First-principles data

formula	space group	system	lab value	method	theoretical VBM–CBM gap [eV]
Ni₂Ga₃	#164	(0001) in-plane biaxial strain of +2%	-	LDA+SOC	0.00
BaGaGeH	P3m1	-	-	PW91	0.18
zinc-blende InP	F-43m	-1% biaxial strain in the (110) plane	unstrained InP (F-43m): band gap = 1.35 eV (300 K)	GW (G₀W₀@PBE)	1.31
TiTaCu2	P-6m2	-	-	r2SCAN+rVV10	0.00
zinc-blende BP	F-43m	-	band gap = 2.0 eV (adamantine, 300 K)	DFT-PBE	1.23
VP	P63/mmc	on the lattice of TiP	-	DFT-PBE	0.00
ordered Mg₀.₅Zn₀.₅O	#123	(001)-plane biaxial strain: +2.4%, cell clamped out of plane	Mg0.5Zn0.5O (alloy): band gap = 4.5 eV (film, metastable solid solution)	GW (G₀W₀@PBE)	2.92
Ruddlesden-Popper Sr₂TiO₄	-	-	band gap = 3.52 eV (powder, 295 K, diffuse reflectance)	GW (G₀W₀@PBE)	3.86
YGa2	P6/mmm	at 2 GPa	YGa2 (C32, P6/mmm) at ambient pressure: band gap = 0 eV (a metal, no gap)	DFT-PBEsol	0.00
B4 ZnO	-	(0001) in-plane biaxial strain of +3.6%	unstrained ZnO (P63mc): band gap = 3.37 eV (powder, 10 K, photoluminescence)	DFT-PBEsol	0.70
ordered Ge₀.₇₅Si₀.₂₅	#115	-	-	HSEsol	0.87
bcc Re	-	-	Re (P63/mmc): band gap = 0 eV (a metal, no gap)	DFT-PBEsol	0.00